Simulation summary

At the GGA-PBEsol level, SmIr3B [Pm-3m] (+0.75% biaxial strain in the (001) plane) shows a mean atomic volume of 15.1 Å³/atom. According to r2SCAN+D3(BJ), HfZr2Se6 [P-31c, No. 163] has a mean atomic volume of 25.4 Å³/atom. At the r²SCAN level, Pb3WO6 [Fm-3m, No. 225] (under 1.5 GPa) shows a mean atomic volume of 15.7 Å³/atom. According to PET-OMat-S (machine-learned potential), SrRhAg2F8 [I-4m2] (at 6 GPa) has a mean atomic volume of 13.3 Å³/atom. According to HSE, Hg2MgSTe2 [I-4m2, No. 119] has a mean atomic volume of 31.5 Å³/atom. At the GGA-PBEsol level, TaNbW4Mo2 [P-4m2, No. 115] shows a mean atomic volume of 15.9 Å³/atom. At the DFT-LDA level, Co2CuAl3 [P4/mmm] (+1.5% biaxial strain in the (100) plane) shows a mean atomic volume of 11.6 Å³/atom. At the SevenNet-0 (machine-learned potential) level, VMo6Cr [Cmmm] shows a mean atomic volume of 15.2 Å³/atom. According to GGA-PBEsol, wurtzite MgS (initially wurtzite) has a mean atomic volume of 22.5 Å³/atom. When MgS (Fm-3m) is measured, the volume is 17.61 Å³/atom (diffraction). According to MACE-MPA-0 (machine-learned potential), ZrTiTa2Nb4Ge4 [Pmm2] has a mean atomic volume of 17.6 Å³/atom. At the MACE-MPA-0 (machine-learned potential) level, NpS2 [P4/nmm, No. 129] shows a mean atomic volume of 19.6 Å³/atom. At the rigid-ion Morse (force field) level, BaFe4O7 [P6_3/m, No. 176] (under uniaxial strain of +2.25% in the [1-100] direction) (remark: not the ground state) shows a mean atomic volume of 13.1 Å³/atom. When unstrained BaFe4O7 (P63/m) is measured, the volume is 13.27 Å³/atom (diffraction). According to SevenNet-l3i5 (machine-learned potential), Co [Pm-3n] has a mean atomic volume of 11.1 Å³/atom. Experiment gives Co (Fm-3m) a volume of 11.13 Å³/atom (291 K, diffraction). According to GGA-PBEsol, Ba4O2TeSe [Amm2] has a mean atomic volume of 30.7 Å³/atom. At the r2SCAN+SOC level, PbPo [F-43m, No. 216] shows a mean atomic volume of 51.3 Å³/atom. When PbPo (Fm-3m) is measured, the volume is 35.77 Å³/atom (diffraction). According to HSE06+D3, C20H17ClN2O4 [P1] (at 4 GPa) has a mean atomic volume of 8.3 Å³/atom. When C20H17ClN2O4 (P1) at ambient pressure is measured, the volume is 10.29 Å³/atom (296 K, diffraction). At the r²SCAN level, Y4Li4Se3STe4 [Pm, No. 6] shows a mean atomic volume of 26.4 Å³/atom. According to r2SCAN+D3(BJ), C5H10N10O2 [P-1, No. 2] has a mean atomic volume of 10.1 Å³/atom. When C5H10N10O2 (P-1) is measured, the volume is 10.41 Å³/atom (100 K, diffraction). At the GGA-PBEsol level, Zr8C4N [P-4m2, No. 115] shows a mean atomic volume of 15.4 Å³/atom. At the GGA-PBEsol level, CuPt-ordered Ga2PAs [R3m] (at 1.5 GPa) shows a mean atomic volume of 20.9 Å³/atom. According to PET-OMat-S (machine-learned potential), PdPt4 [C2/m, No. 12] (under 4 GPa) has a mean atomic volume of 15.3 Å³/atom. At the GGA-PBEsol level, La2VNiO6 [R-3, No. 148] (remark: not the ground state) shows a mean atomic volume of 11.5 Å³/atom. According to r²SCAN, Ta4VTi5 [P4/mmm, No. 123] has a mean atomic volume of 16.9 Å³/atom. At the GGA-PBEsol level, LiAgPb2S3 [Cm, No. 8] shows a mean atomic volume of 22.8 Å³/atom.